Computed values

crystal	symmetry	case	method	remark	result	expt.
NbIO6	R-3	-	r2SCAN+D4	-	D_calc 5.36 g/cm^3; energy above the convex hull of competing phases 32 meV atom⁻¹	-
TiCu2	P6/mmm	-	r²SCAN	-	largest atom-resolved magnetic moment 1.23 μ_B; net magnetization 0.48 T; abs(P(E_F)) 53 %; E(lowest non-FM order) − E(FM) 56 meV per magnetic atom	-
La2ThGe2	P4/mbm	(0 0 1) face	r²SCAN	-	surface formation energy 1.09 J/m2	-
BiCd2GaO6	R3	-	HSE06	-	calculated electronic band gap 1.11 eV	-
tantalum-doped MoS2 containing 30 mol% WS2, with a dopant concentration of 10^20.7 cm⁻³, after growth in 10^−4 bar of hydrogen at 800 °C and anion share 0.75 followed by annealing at 675 °C	-	-	our DFT code (r2SCAN)	hydrogen from H2 or its compound with the anion, whichever gives it the lower chemical potential; in holes, at the solubility limit	log10 of the doping limit in cm⁻³ 20.66	-
AcCuSi	P63/mmc	(10-13) surface	r²SCAN	-	surface formation energy 1.18 J/m2	-
Bi2Si3O6(BO3)2	I2_13	-	r²SCAN	-	self-trapping energy E_ST of a hole 0.38 eV; depth of the in-gap state of the self-trapped hole 1.25 eV	-
SrRu2C2	Fddd	-	r²SCAN	-	D_calc 7.42 g/cm^3; E_coh 5.99 eV/atom; total DOS at the Fermi energy 0.176 per eV per atom	-
Sr3H2(BH4)2F2	Cc	-	r²SCAN	-	atomic volume 11.0 Å³/atom	-
NaCaScBr6	Fdd2	-	r2SCAN+rVV10	-	magnetic moment 0.00 Bohr magnetons per atom	-
YNpO4	R-3m	-	r²SCAN	-	energy lowering from the most stable collinear to a non-collinear spin structure 0.0 meV per magnetic atom; non-collinear energy gain ΔE at fixed cell and atomic positions 0.0 meV per magnetic atom; stabilisation energy of non-coplanar magnetic order with respect to the lowest-energy planar or collinear order 0.0 meV per magnetic atom; energy gain ΔE of the lowest spin order identified, collinear or noncollinear, vs. the candidate's own order 54.4 meV per magnetic atom; m_net per magnetic atom (spins free to rotate) 0.00 μ_B; magnetization allowing for noncollinear spins 0.00 T	-
CaTaN2	R-3m	-	GGA-PBE	-	D_calc 8.50 g/cm^3; energy above the convex hull of competing phases 9 meV atom⁻¹; E_coh 6.37 eV/atom; total DOS at the Fermi energy 0.32 per eV per atom	-
SnSiO4	Cmcm	-	r2SCAN+rVV10	-	CBM effective mass 0.35 m0	-
LaTh3N5	R3m	-	r²SCAN	-	magnetic moment 0.00 Bohr magnetons per atom	-
Cs3Rh2I9	P-3m1	-	r2SCAN+rVV10	-	D_calc 5.47 g/cm^3; energy above the convex hull of competing phases 66 meV atom⁻¹; E_coh 2.84 eV/atom	-
Li2Cu2SiS4	Pnma	-	r2SCAN+rVV10	-	calculated electronic band gap 2.55 eV	-
Pd on Pd(100), at 600 K and 50 ML/s	-	-	GGA-PBE	-	E_diff (terrace) 0.730 eV	-
Hf2V3Os	R-3m	(02-21) face	r²SCAN	-	surface formation energy 2.80 J/m2	-
HoNiTe2	P-3m1	-	r²SCAN	4f moments left out; the magnetic order is undecided	magnetic moment 0.13 Bohr magnetons per atom	-
WN2	P-6m2	-	r²SCAN	-	D_calc 12.32 g/cm^3; E_coh 6.21 eV/atom	WN2 (phase not stated): density 7.7 g/cm³ (298 K)
osmium (0001) surface capped with Os3Pd (100 Pa, 300 °C)	-	-	our DFT code (PBE)	counted from water less hydrogen	energy of O* -0.43 eV	-
NV⁻ in strained 3C-SiC (back-site C, ε = (−1.1, −2, −2)%)	-	-	r2SCAN hyperfine tensor	-	anisotropic hyperfine constant b of ¹³C at C1 31.7 MHz	-
Cs2Ag2IBr3	Pmma	-	r2SCAN+rVV10	-	D_calc 5.14 g/cm^3; energy above the convex hull of competing phases 9 meV atom⁻¹; E_coh 2.92 eV/atom	-
ScNi4As2	P4_2/mnm	-	r²SCAN	-	enthalpy of formation -0.61 eV/atom	-
Pb4OF6	P-43m	-	r²SCAN	-	D_calc 7.72 g/cm^3; E_coh 4.06 eV/atom	-
Mg2ThN2	P-3m1	(0001) surface	r²SCAN	-	electron work function 3.31 eV	-
Pt2Si	Fm-3m	-	GGA-PBE	-	enthalpy of formation -0.70 eV/atom	Pt2Si (I4/mmm): formation enthalpy -190 kJ/mol (298.15 K, calorimetry)
Si with 35% Ge, doped with 10^20 cm⁻³ Ga, grown at 500 °C	-	-	HSE (25% exact exchange in Si, 33% in Ge) defect energies with mass action	-	base-10 logarithm of the hole concentration per cm³ 20.00; base-10 logarithm of the compensating charge per cubic centimeter 12.38; thermodynamic supersaturation 0.315 eV	-
SrRhGa	P4/nmm	(0 0 1) face	r2SCAN+rVV10	-	surface formation energy 0.38 J/m2	-
InIO5	C2/m	(001) surface	r2SCAN+rVV10	-	E_vac − E_VBM (semilocal DFT) 8.65 eV; electron affinity E_ea calculated with a semilocal XC functional 6.32 eV	-
NaSi2H	P3m1	-	r²SCAN	-	enthalpy of formation -0.09 eV/atom	-
MgZnSe2 on +0%-strained GaAs (anion first)	-	-	VASP (LAK)	positive if it keeps its carrier in the second material	VBO 0.923 eV; CBO 0.499 eV	-